According to PBEsol+U, UAu₂Si₂ (P4/nmm) (remark: not the ground state) has a density of states within about 0.2 eV of the Fermi level of 1.690 states/eV per atom, a spin polarisation near the Fermi level of 81.29 % and a largest spin moment on one atom of 2.350 μB. Measurements on UAu2Si2 (tetragonal ThCr2Si2 type, I4/mmm) find an ordered moment of 0.9 μB (single crystal, for U, 2 K, single-crystal neutron diffraction with bulk magnetization).
At the LDA (VWN) level, Cd₂Sn₂STe₃ (P4mm) shows a density of states within about 0.2 eV of the Fermi level of 0.292 states/eV per atom.
According to PBEsol, ScNbMn2 (P4/mmm) has a density of states within about 0.2 eV of the Fermi level of 1.068 states/eV per atom, a spin polarisation near the Fermi level of -65.23 % and a largest spin moment on one atom of 0.905 μB.
According to rev-vdW-DF2, PtVMoS₆ (Cm) has a density of states within about 0.2 eV of the Fermi level of 0.342 states/eV per atom.
According to r2SCAN, Ru3CoNiAl5 (P4mm) (at 12 GPa) has a density of states within about 0.2 eV of the Fermi level of 0.481 states/eV per atom.
According to r2SCAN, La₂Pt₄InSi₃ (P4̄m2) (+1% biaxial strain in the (001) plane) has a density of states within about 0.2 eV of the Fermi level of 0.468 states/eV per atom, an energy relative to the unstrained cell of 1.981 meV/atom and a mean in-plane stress, positive in tension of 1.444 GPa.
At the PBEsol level, Cu2HgSnSeTe3 (Cm) shows a density of states within about 0.2 eV of the Fermi level of 0.084 states/eV per atom.
According to r²SCAN+rVV10, Ge₄SiC₅ (R3m) (at 4 GPa) has a density of states within about 0.2 eV of the Fermi level of 0.152 states/eV per atom.
According to r2SCAN, CeCu2Sn2 (I4/mmm) has a density of states within about 0.2 eV of the Fermi level of 0.342 states/eV per atom, a spin polarisation near the Fermi level of 15.11 % and a largest spin moment on one atom of 0.967 μB.
According to PBEsol, Ce2Ir3PdSi4 (P-4m2) (remark: doubtful: the average over energy may be far from the value at the Fermi level itself, and can even change the other way) has a density of states within about 0.2 eV of the Fermi level of 1.047 states/eV per atom.
According to LDA, B1 CdTe (-0.8% uniaxial strain along [001]) has a density of states within about 0.2 eV of the Fermi level of 0.504 states/eV per atom and a mean Fermi velocity of 5.735 10⁵ m/s.
At the r2SCAN level, LuCo₂In (Pmma) shows a density of states within about 0.2 eV of the Fermi level of 0.644 states/eV per atom, a spin polarisation near the Fermi level of -38.30 % and a largest spin moment on one atom of 1.823 μB.